First-principles data

Task: estimate the PBEsol result for Sn2Cu3Co3 in Pmm2.
Answer: formation energy 0.04 eV/atom

Task: estimate the PBEsol result for Ga4PBi2Sb in I-42m (at 1.5 GPa).
Answer: change in volume -2.663 %

Q: What does PET-OMat-S (machine-learned potential) give for Sn2ZnNi in P-3m1 (at 2.5 GPa)?
A: The lowest optical phonon at the zone centre (negative if imaginary) is 107.7 cm⁻¹.

Task: estimate the HSE06 result for NbVO4 in Cmmm (-4.5% uniaxial strain along [100], other dimensions held).
Answer: magnetic moment 0.33 μB/atom

Task: estimate the PBE result for PbCdAs2 in P-4m2 (at 8 GPa).
Answer: change in volume -12.83 %

Task: estimate the TPSS result for magnesia (MgO).
Answer: electron effective mass 0.36 m_e

Q: What does rVV10 give for MoSnS3Se in P3m1?
A: The lowest optical phonon at the zone centre (negative if imaginary) is -78.41 cm⁻¹.

Task: estimate the optB88-vdW result for NbZr2N3 in Immm.
Answer: computed band gap 0.00 eV

Q: What does PET-MAD-S 1.6 (machine-learned potential) give for Ca2SrF6 in I4/mmm (remark: without LO-TO splitting)?
A: The highest zone-center phonon is 405 cm-1.

Task: estimate the AM05 result for rock-salt HfN in Fm-3m.
Answer: elastic constant C44 125.0 GPa, Poisson's ratio (Hill average) 0.255, longitudinal speed of sound in a polycrystal 6.031 km/s, transverse speed of sound in a polycrystal 3.461 km/s and elastic Debye temperature 508.4 K
Experimentally, it has a C44 of 150 GPa (295 K, neutron scattering), a Poisson's ratio of 0.28 (sound velocity) and a Debye temperature of 291 K (NaCl type, 298 K, diffraction, X-ray Debye-Waller factors).

Task: estimate the PBEsol result for Li2SnWO6 in P4/m (at 10 GPa).
Answer: volume 10.6 Å³/atom

Task: estimate the HSE06@PBE result for a nanosheet of ordered HfS0.5Se1.5 (+3% biaxial strain in its plane).
Answer: computed band gap 1.86 eV